Calculated properties

| Formula | Symmetry | Case | observed | Theory | Remark | Result |
|---|---|---|---|---|---|---|
| niobium diboride (NbB₂) | P6₃/mmc | under an applied pressure of 8 GPa | - | DFT-PBEsol | - | D(E) averaged from about 0.4 eV below to about 0.4 eV above EF 0.114 states/eV per atom |
| MoSn₄S₁₀ | P-3m1 | - | - | DFT (LDA) | doubtful: the average over energy may be far from the value at the Fermi level itself, and can even change the other way | D(E) averaged from about 0.4 eV below to about 0.4 eV above EF 0.228 states/eV per atom |
| KLaCrO₄ | Cmmm | ordered, space group Amm2, 67% unlike pairs | - | DFT-PBEsol | doubtful: it includes the strain energy of another functional's geometry | total energy with respect to the I4mm-ordered phase -6.272 meV per atom |
| FeCoPtNi | Pmmm | [010] axis strained uniaxially by +0.75% | - | DFT-PBEsol | - | maximum distance from Ni to its first-shell neighbors 2.592 Å; average strain perpendicular to the loading direction -0.277 % |
| PbSn₃O₄ | - | free-standing 2D crystal | - | SevenNet-0 (machine-learned potential) | - | formation energy per atom -1.28 eV atom⁻¹ |
| WSn₂ | P6₄22 | - | - | MACE-MPA-0 (machine-learned potential) | - | bulk elastic modulus 102 GPa |
| MnFeNi2 | Pmmm | -1% biaxial strain in the (100) plane | - | DFT-PBE | - | D(E) averaged from about 0.2 eV below to about 0.2 eV above EF 0.894 states/eV per atom; spin polarisation in the vicinity of the Fermi level -46.79 %; maximum site-projected spin moment 3.294 μ_B; elastic strain energy 2.247 meV per atom; half-trace of the in-plane stress tensor (compression negative) -2.962 GPa |
| NaCuB2Te4 | I422 | at 8 GPa | - | DFT-PBEsol | - | D(E) averaged from about 0.2 eV below to about 0.2 eV above EF 0.149 states/eV per atom |
| zinc metasilicate (ZnSiO₃) | Cm | +2% (001) biaxial strain, out-of-plane dimension fixed | - | DFT-PBEsol | - | elastic strain energy 7.765 meV per atom; half-trace of the in-plane stress tensor (compression negative) 6.344 GPa |
| Pt₄Pb₃Si₃ | P-6m2 | - | - | DFT-PBE | - | density 10.98 g/cc; ⟨dNN⟩ 2.572 Å; unit-cell edge length a 3.864 Å; lattice parameter c 17.37 Å; avg. 1NN shell distance (Pb site) 2.979 Å |
| In | I4/mmm | - | C13 40.5 GPa (single crystal, 293 K), C33 44.4 GPa (single crystal, 293 K), C44 6.5 GPa (single crystal), Poisson's ratio 0.441 (body-centered tetragonal, 293 K), longitudinal speed of sound 2.56 km/s (polycrystal, 293 K), transverse speed of sound 0.91 km/s | PBE+D3 | - | second-order elastic constant C13 36.88 GPa; second-order elastic constant C33 43.14 GPa; second-order elastic constant C44 10.24 GPa; Hill-averaged Poisson ratio 0.444; polycrystalline longitudinal sound velocity 2.518 km s⁻¹; S-wave velocity of the polycrystalline material 0.802 km s⁻¹ |
| hexagonal tripotassium antimonide | - | - | volume 42.02 Å³/atom (diffraction) | CHGNet 0.3.0 (machine-learned potential) | - | atomic volume 43.9 A^3/atom |